HSE06 predicts that a (111) slab of scandium chromium hydride (Sc2CrH6) in Fm-3m, no. 225 (11.2 Å film) has a calculated smallest valence-to-conduction band gap at the same k-point of 1.615 eV.

Experiment gives FeAl6 (Cmcm) a = 7.437 Å (diffraction, on the paper's own axes). r²SCAN gives FeAl6 intermetallic in Cmcm, no. 63 a unit cell dimension a of 7.379 Å, a lattice parameter b of 6.411 Å and a lattice parameter c of 8.678 Å.

HSE06 gives a (11-20) slab of Cu6Zn intermetallic in R-3, no. 148 (10.1 Å film) a calculated energy band gap of 0.00 eV.

r²SCAN+rVV10 gives FeSeO4 in Pmn21, no. 31 (remark: not the ground state) a formation energy from the elements of -0.95 eV per atom.

r²SCAN gives a neutral Zr vacancy (site 3 of 4) in Hf3Zr4TiN8 in Cm (48-atom cell, from the pure elements) an E_f of 2.46 eV.

r²SCAN gives a (11-20) slab of lithium radium iron fluoride (LiRaFeF6) in P312, no. 149 (10.6 Å film) a largest on-site spin moment of 4.163 μB.

PBEsol predicts that a (100) film of Au2InSn (about 8 Å thick ({11-20} on the underlying hexagonal axes), with Sb for the outermost In) has an average nearest-neighbor distance of 2.792 Å, a thickness between the outermost atoms of 6.797 Å and a nearest-neighbor distance between a substituted site and the rest of the film of 2.792 Å.

HSE06 gives Al3InP2As2 in R3m, no. 160 a calculated max. energy gap near EF of 1.985 eV and a calculated E_LUMO − E_HOMO of 1.985 eV.